{"compound": "CdCl2-type CdBr2", "space_group": "R-3m", "method": "r²SCAN+D3(BJ)", "volume [Å³ per atom]": 28.9}
{"compound": "intermetallic CoAuAl2", "space_group": "Fm-3m", "method": "r2SCAN meta-GGA", "formation energy [eV per atom]": -0.26}
{"compound": "wurtzite AlN", "space_group": "P63mc", "system": "-1.2% biaxial strain in the (0001) plane", "method": "WC", "volume [Å³ per atom]": 10.4, "measured": "unstrained AlN (P63mc): volume = 10.43 Å³/atom (diffraction)"}
{"compound": "B11 TiAu", "method": "GGA-PBE", "volume [Å³ per atom]": 17.1, "measured": "TiAu (Pm-3m): volume = 17.23 Å³/atom (diffraction)"}
{"compound": "Pt3In", "space_group": "Pm-3m", "system": "on the lattice of Ag3In", "method": "PET-OMAD-S (machine-learned potential)", "shear modulus (Hill average) [GPa]": 30.23, "Young's modulus (Hill average) [GPa]": 83.38, "elastic constant C11 [GPa]": 148.8, "elastic constant C12 [GPa]": 98.22, "elastic constant C44 [GPa]": 34.06, "Poisson's ratio (Hill average)": 0.379}
{"compound": "VWCO", "space_group": "R3m", "method": "PET-MAD-S 1.6 (machine-learned potential)", "remark": "without LO-TO splitting", "highest zone-center phonon frequency [cm⁻¹]": 715}
{"compound": "intermetallic RhIrAl2", "space_group": "P4/mmm", "method": "GGA-PBEsol", "remark": "without LO-TO splitting", "highest zone-center phonon frequency [cm⁻¹]": 426}
{"compound": "rubidium azide (RbN3)", "space_group": "P4/mmm", "system": "ε_biax = +1.5% in the (100) plane", "method": "GGA-PBEsol", "lowest optical phonon at the zone centre (negative if imaginary) [cm⁻¹]": 93.02}
{"compound": "intermetallic AuAg2Sn", "space_group": "P3m1", "method": "GGA-PBEsol", "remark": "doubtful", "mean Fermi velocity [10⁵ m/s]": 11.74}
{"compound": "B2AsSb", "space_group": "R3m", "system": "[0001] axis strained uniaxially by +0.75%", "method": "GGA-PBEsol", "theoretical smallest direct gap [eV]": 1.453}
{"compound": "beta-lithium antimonide", "method": "rSCAN", "hole mass (harmonic mean over directions) [m_e]": 0.294}
{"compound": "rock-salt HfC", "space_group": "Fm-3m", "method": "r2SCAN meta-GGA", "volume [Å³ per atom]": 12.6}
{"compound": "geikielite (magnesium metatitanate)", "system": "at 2.5 GPa", "method": "GGA-PBEsol", "volume [Å³ per atom]": 10.1, "measured": "MgTiO3 (R-3) at ambient pressure: volume = 10.26 Å³/atom (diffraction)"}
{"compound": "half-Heusler HfPtGe", "space_group": "F-43m", "system": "+2% biaxial strain in the (110) plane", "method": "GGA-PBEsol", "longitudinal speed of sound in a polycrystal [km/s]": 4.265, "transverse speed of sound in a polycrystal [km/s]": 2.214, "elastic Debye temperature [K]": 274.3}
{"compound": "VWSi4", "space_group": "P4/mmm", "method": "r2SCAN meta-GGA", "elastic constant C33 [GPa]": 514.0, "elastic constant C44 [GPa]": 226.1, "Drude plasma energy (mean over directions) [eV]": 3.626, "Drude plasma energy (in the basal plane) [eV]": 4.011, "Drude plasma energy (along c) [eV]": 2.695, "resistivity times mean free path, ρλ (mean over directions) [10⁻¹⁶ Ω m²]": 19.17}
{"compound": "wurtzite indium(III) nitride", "system": "ε_biax = +4.5% in the (0001) plane", "method": "TPSS", "energy relative to the unstrained cell [meV/atom]": 40.59, "mean in-plane stress, positive in tension [GPa]": 8.804}